Computed values

## CoAuSn2 (space group P-3m1), Ru substituting for Co, 1 in 9
r2SCAN results
unit cell dimension a: 4.095 Å
cell length c: 5.355 Å
⟨dNN⟩ (dopant site, 8-fold coordination): 2.683 Å
lattice volume change on a per-atom basis: 0.908 %

## ZrTeSe4 (space group C2/m)
r²SCAN+D3(BJ) results
unit cell dimension a: 13.97 Å
b-axis length: 3.854 Å
cell length c: 6.816 Å

## TaSnPtS6, 2D slab
PBEsol results
unit cell dimension a: 3.513 Å
b-axis length: 18.76 Å
thickness t measured between outermost atomic centres: 2.884 Å

## Y2ZrInC (space group P4/mmm), Ag substituting for In, 1 in 6
r2SCAN results
unit cell dimension a: 4.887 Å
cell length c: 4.598 Å
⟨dNN⟩ (dopant site, 12-fold coordination): 3.377 Å
lattice volume change on a per-atom basis: -0.239 %

## Ba2LaCu5S6 (space group C2/m)
r2SCAN results
unit cell dimension a: 13.82 Å
b-axis length: 4.088 Å
cell length c: 10.35 Å

## GeSi2C2Sn (space group Pmm2)
r2SCAN results
unit cell dimension a: 3.146 Å
b-axis length: 11.51 Å
cell length c: 4.905 Å

## LaPtGe3 (space group P2/m)
r2SCAN results
unit cell dimension a: 4.358 Å
b-axis length: 4.302 Å
cell length c: 11.43 Å
interaxial angle β in the conventional cell: 100.7 °

## Pd3In (space group Pm-3m), Ta substituting for In, 1 in 8
PBEsol results
unit cell dimension a: 3.961 Å
⟨dNN⟩ (dopant site, 12-fold coordination): 2.750 Å
lattice volume change on a per-atom basis: -0.656 %

## Cs3Rb2AuBi2 (space group R-3m)
HSE06 results
unit cell dimension a: 6.473 Å
cell length c: 30.54 Å
density: 5.325 g/cm³
mean nearest-neighbour distance: 3.456 Å
⟨dNN⟩ for Bi: 2.758 Å

## silicon-III, substitutional magnesium (Mg_Si), 1 out of 64
r2SCAN results
unit cell dimension a: 6.656 Å
⟨dNN⟩ (dopant site, 4-fold coordination): 2.621 Å
lattice volume change on a per-atom basis: 0.408 %

## CaIrInGa2Al (space group Pmma), Zr substituting for Ca, 1 in 4
r2SCAN results
unit cell dimension a: 7.752 Å
b-axis length: 4.160 Å
cell length c: 7.012 Å
⟨dNN⟩ (dopant site, 13-fold coordination): 3.165 Å
lattice volume change on a per-atom basis: -2.749 %

## monoclinic ZrO2 (space group P21/c), Ru substituting for Zr, 1 in 8
HSE06 results
unit cell dimension a: 5.131 Å
b-axis length: 5.140 Å
cell length c: 5.337 Å
⟨dNN⟩ (dopant site, 7-fold coordination): 2.142 Å
lattice volume change on a per-atom basis: -0.966 %

## SrMn2Sb2 (space group P-3m1), sulfur-on-antimony substitution (S_Sb), 1 out of 12
r2SCAN results
unit cell dimension a: 4.551 Å
cell length c: 7.685 Å
⟨dNN⟩ (dopant site, 4-fold coordination): 2.593 Å
lattice volume change on a per-atom basis: -2.475 %

## Y2FePt3Si4 (space group C222)
r2SCAN results
unit cell dimension a: 5.747 Å
b-axis length: 5.751 Å
cell length c: 9.994 Å

## Ba2Pd3AuIn4 (space group C222), lanthanum-on-barium substitution (La_Ba), 1 out of 6
PBEsol results
unit cell dimension a: 6.818 Å
b-axis length: 6.793 Å
cell length c: 10.40 Å
⟨dNN⟩ (dopant site, 18-fold coordination): 3.582 Å
lattice volume change on a per-atom basis: -1.273 %

## IrIn6Se2S (space group P1)
PBEsol results
unit cell dimension a: 6.485 Å
b-axis length: 6.721 Å
cell length c: 7.654 Å

## C40 molybdenum disilicide
r2SCAN results
unit cell dimension a: 4.584 Å
cell length c: 6.577 Å
experimental value: a = 4.602, c = 6.57 Å (powder XRD)

## MgZn2WO6 (space group R3)
PBEsol results
unit cell dimension a: 5.166 Å
cell length c: 13.81 Å

## L12 Pt3Sn, scandium-on-tin substitution (Sc_Sn), 1 out of 8
r2SCAN results
unit cell dimension a: 4.024 Å
⟨dNN⟩ (dopant site, 12-fold coordination): 2.821 Å
lattice volume change on a per-atom basis: -0.410 %

## uranium oxysulfide (UOS) (space group P4/nmm), chlorine-on-sulfur substitution (Cl_S), 1 out of 8
PBEsol results
unit cell dimension a: 3.755 Å
cell length c: 6.641 Å
⟨dNN⟩ (dopant site, 13-fold coordination): 3.039 Å
lattice volume change on a per-atom basis: 1.114 %

## zircon scandium vanadate, bismuth-on-scandium substitution (Bi_Sc), 1 out of 6
HSE06 results
unit cell dimension a: 6.876 Å
cell length c: 6.140 Å
⟨dNN⟩ (dopant site, 8-fold coordination): 2.370 Å
lattice volume change on a per-atom basis: 3.724 %

## Ti3TaCo8 (space group P-4m2)
PBEsol results
unit cell dimension a: 4.649 Å
cell length c: 6.576 Å

## Y2CuGa (space group P4/mmm), mercury-on-gallium substitution (Hg_Ga), 1 out of 8
r2SCAN results
unit cell dimension a: 3.499 Å
cell length c: 7.203 Å
⟨dNN⟩ (dopant site, 14-fold coordination): 3.305 Å
lattice volume change on a per-atom basis: 0.862 %

## Hf5AlSn2 (space group C2/c), tantalum-on-hafnium substitution (Ta_Hf) (15-fold site), 1 out of 20
r2SCAN results
unit cell dimension a: 12.29 Å
b-axis length: 11.03 Å
cell length c: 5.496 Å
⟨dNN⟩ (dopant site, 15-fold coordination): 3.234 Å
lattice volume change on a per-atom basis: -0.808 %